We ran DFT (r2SCAN) on ordered In0.5Ga0.25Al0.25Sb [Cm, no. 8] and found that its calculated E_g is 0.00 eV.
When CoRuSi4 [P4/mmm, no. 123] is calculated with DFT (LDA), the calculated E_g is 0.00 eV.
When neutral Al on the Y site (Al_Y) in D019 yttrium trialuminide [P63/mmc, no. 194] (24-atom supercell, Y-rich conditions) is calculated with DFT-PBE (remark: doubtful: it includes the strain energy of another functional's geometry), the ΔE_f is 3.06 eV.
When the (11-20) surface plane of In2N4ScY [R-3m, no. 166] (8.3 Å thin film) is calculated with DFT (LDA) (remark: doubtful: it includes the strain energy of another functional's geometry), the surface energy σ is 2.24 J m⁻².
We ran DFT-PBE on the (110) surface plane of hafnium(IV) silicate (HfSiO4) [F-43m, no. 216] (11.7 Å thin film) and found that its surface energy σ is 1.50 J m⁻².
When the (010) surface plane of ordered Cd0.6Zn0.4Se0.8Te0.2 [Cm, no. 8] (4.3 Å thin film) is calculated with PBE+D3, the CBM depth below vacuum is 3.31 eV.
When alpha-germanium(II) telluride is calculated with DFT-PBEsol, the cell volume per atom is 26.0 Å3/atom. In experiments on GeTe (Fm-3m), the volume is 27.27 Å³/atom (diffraction).
We ran PET-OMat-S (machine-learned potential) on CNNbTa [Pmm2, no. 25] and found that its enthalpy of formation is -0.80 eV/atom.